First-principles data

Calculations on GdCuO₂ [P6₃/mmc, hexagonal] (4.5 GPa) with BLYP+U yield a net moment of 1.75 μB/atom. With HSE06+D3(BJ), we obtain for HfSn₃SSe₇ [P3m1, trigonal] an elastic constant C13 of 15.83 GPa, an elastic constant C33 of 43.97 GPa, an elastic constant C44 of 13.95 GPa and a Poisson's ratio (Hill average) of 0.238. Calculations on 4H hexagonal Ag with GFN1-xTB (tight binding) yield a volume of 18.9 Å³/atom. In experiments on it, the volume is 18.04 Å³/atom (diffraction). Calculations on BiSI [P3m1] with r²SCAN+D3(BJ) yield a theoretical band gap of 2.17 eV. Experimentally, BiSI (Pnma) has an optical gap of 1.56 eV (light polarised E parallel to c). Calculations on awaruite (Ni₃Fe) (-3% strain along [110], no Poisson relaxation) with r²SCAN+rVV10 yield a net moment of 1.31 μB/atom. Experiment gives unstrained Ni3Fe (Cu3Au type, Pm-3m) a saturation moment per atom of 1.2 μB (0 K, ordered state). Calculations on Ba₂RuAlO₆ [Fm-3m, cubic] with HSE12 (remark: not the ground state) yield a bulk modulus of 182 GPa. With N12-SX, we obtain for SiC₂P₄ [Pn-3m, cubic] a theoretical band gap of 0.00 eV. Calculations on Sr₃S₂Te [P-3m1, trigonal] with PET-OMAD-S (machine-learned potential) (remark: without LO-TO splitting) yield a top optical phonon of 239 cm-1.